Calculated properties

At the r2SCAN level, GaRhLi$_{2}$ (space group F-43m) (remark: not checked against measurements) shows an electron-phonon coupling constant λ of 0.314, a transport electron-phonon coupling constant λ_tr of 0.333 and a logarithmic average phonon energy ω_log of 16.7 meV.

According to RPBE, scandium digermanide (ScGe$_{2}$) (space group Cmcm) (remark: not checked against measurements) has an electron-phonon coupling constant λ of 0.483, a transport electron-phonon coupling constant λ_tr (along a) of 0.527, a transport electron-phonon coupling constant λ_tr (along b) of 0.493, a transport electron-phonon coupling constant λ_tr (along c) of 0.503 and a logarithmic average phonon energy ω_log of 15.6 meV.

At the PBEsol level, breithauptite (NiSb) (space group P63/mmc) (remark: not checked against measurements) shows an electron-phonon coupling constant λ of 0.286, a transport electron-phonon coupling constant λ_tr (along a) of 0.311, a transport electron-phonon coupling constant λ_tr (along c) of 0.347 and a logarithmic average phonon energy ω_log of 14.4 meV.

According to PBEsol, Cu$_{2}$LiGe (space group Fm-3m) (remark: not checked against measurements) has an electron-phonon coupling constant λ of 0.350, a transport electron-phonon coupling constant λ_tr of 0.356 and a logarithmic average phonon energy ω_log of 12.8 meV.

At the r2SCAN with spin–orbit coupling level, Re$_{3}$N (space group P-6m2) (remark: not checked against measurements) shows an electron-phonon coupling constant λ of 0.502, a transport electron-phonon coupling constant λ_tr (along a) of 0.541, a transport electron-phonon coupling constant λ_tr (along c) of 0.544 and a logarithmic average phonon energy ω_log of 24.3 meV.

According to r2SCAN with spin–orbit coupling, rock-salt YS (space group Fm-3m) (remark: not checked against measurements) has an electron-phonon coupling constant λ of 0.712, a transport electron-phonon coupling constant λ_tr of 1.01 and a logarithmic average phonon energy ω_log of 14.6 meV.

At the r2SCAN with spin–orbit coupling level, Rh$_{3}$LuB$_{2}$ (space group P6/mmm) (remark: not checked against measurements) shows an electron-phonon coupling constant λ of 0.862, a transport electron-phonon coupling constant λ_tr (along a) of 0.761, a transport electron-phonon coupling constant λ_tr (along c) of 1.07 and a logarithmic average phonon energy ω_log of 11.0 meV.

According to PBEsol, BiLi (space group P4/mmm) (remark: not checked against measurements) has an electron-phonon coupling constant λ of 0.563, a transport electron-phonon coupling constant λ_tr (along a) of 0.618, a transport electron-phonon coupling constant λ_tr (along c) of 0.633 and a logarithmic average phonon energy ω_log of 8.20 meV. Measurements on BiLi (P4/mmm) find an electron–phonon coupling constant of 0.66 (by McMillan's formula, inverted McMillan formula).